First-principles data

Compound & Symmetry & System & experiment & Method & Longitudinal wave speed cL in a polycrystal [km s⁻¹] & Transverse sound velocity vt of the polycrystalline aggregate [km s⁻¹] & Debye temperature from elastic constants [K] \\
\hline
HfTaSi & Ima2 & - & - & DFT (PBEsol) & 5.239 & 3.116 & 400.6 \\
cubic ZnS & - & ε_[110] = +1%, uniaxial & unstrained ZnS (F-43m): longitudinal speed of sound = 5.4 km/s (from the elastic moduli and density), transverse speed of sound = 2.78 km/s (from the shear modulus and density); unstrained ZnS (cubic, F-43m): Debye temperature = 315 K (300 K) & DFT (PBEsol) & 5.439 & 2.865 & 356.0 \\
zinc-blende GaP & - & 2 GPa & GaP (F-43m) at ambient pressure: longitudinal speed of sound = 6.32 km/s (298 K), transverse speed of sound = 3.75 km/s; GaP (zincblende, F-43m) at ambient pressure: Debye temperature = 445 K & PET-OMAD-S (machine-learned potential) & 5.894 & 3.268 & 401.8 \\
fluorite-type LuH2 & Fm-3m & - & Debye temperature = 361 K & PET-OMat-S (machine-learned potential) & 4.225 & 2.504 & 376.9 \\
β-cristobalite SiO2 & I-42d & -3% biaxial strain parallel to (110) & unstrained SiO2 (amorphous): transverse speed of sound = 3.76 km/s; unstrained SiO2 (amorphous, fused quartz): longitudinal speed of sound = 5970 m/s (ultrasound); unstrained SiO2 (α, P3121): Debye temperature = 572 K (calorimetric, from low-temperature specific heat) & DFT (PBEsol) & 5.139 & 3.334 & 448.6 \\
B4AsN3 & P-43m & - & - & DFT-LDA & 11.77 & 7.480 & 1249 \\
Cu2Au & Fd-3m & - & - & PET-OMAD-S (machine-learned potential) & 3.981 & 1.765 & 251.6 \\
Ni3LiH4 & Pm-3m & - & - & DFT (PBEsol) & 6.606 & 3.507 & 638.3 \\
AlBaGeH & P3m1 & +2% biaxial strain parallel to (0001) & - & DFT (PBEsol) & 4.506 & 2.852 & 337.6 \\
rock-salt NaBr & Fm-3m & - & longitudinal speed of sound = 3.355 km/s (rock salt, 295 K, Hill average of single-crystal elastic constants, ultrasonic pulse), transverse speed of sound = 1.89 km/s (at 298 K), Debye temperature = 225 K (cubic, single crystal) & PET-OMAD-S (machine-learned potential) & 3.369 & 1.940 & 216.2 \\
PdRu3 & Pm-3m & - & - & DFT (PBEsol) & 6.615 & 3.771 & 523.0 \\
half-Heusler BiNiMg & - & - & - & PET-OMAD-S (machine-learned potential) & 3.917 & 2.225 & 272.9 \\
cubic Laves phase Pt2Na & - & - & - & PET-OMAD-S (machine-learned potential) & 4.247 & 2.379 & 304.1 \\
LuLi & Pm-3m & on the lattice of LuAu & - & PET-MAD-S 1.6 (machine-learned potential) & 4.109 & 1.971 & 237.9 \\
ZrHf3N4 & Pm-3m & - & - & DFT (PBEsol) & 6.449 & 3.712 & 544.8 \\
Ru4ScZr3 & Im-3m & - & - & DFT (PBEsol) & 5.842 & 3.121 & 406.7 \\